| crystal | space group | system | method | result | expt. |
|---|---|---|---|---|---|
| KNbSe2 | P63/mmc | (0001) surface | r2SCAN+rVV10 | ionization potential (IP) 2.04 eV | - |
| Heusler Co2MnSi | - | - | DFT-r2SCAN | volume 10.9 A^3/atom | volume = 11.09 Å³/atom (diffraction) |
| Y3Pd3Ga8 | Immm | - | DFT-r2SCAN | volume 18.0 A^3/atom | - |
| CaZnPbAs2 | R3m | - | DFT-HSE06 | computed Eg^dir 0.96 eV | - |
| Zn2Be2Se3S | C2 | - | DFT-r2SCAN | volume 19.0 A^3/atom | - |
| K7Hg4TlTe4 | P-43m | - | r2SCAN+rVV10 | net spin moment 0.00 Bohr magnetons per atom | - |
| ordered Mg0.5Cd0.5Te | Pna21 | - | r2SCAN+rVV10, without spin-orbit coupling, at 300 K | electron density-of-states effective mass 0.17 m_e; hole DOS mass 1.78 m_e | - |
| TiWN2 | Imm2 | - | DFT-r2SCAN | theoretical density 11.02 g/cc; formation energy with respect to competing phases -9 meV/atom; cohesion energy 6.78 eV per atom; N(EF) 0.04 per eV per atom | - |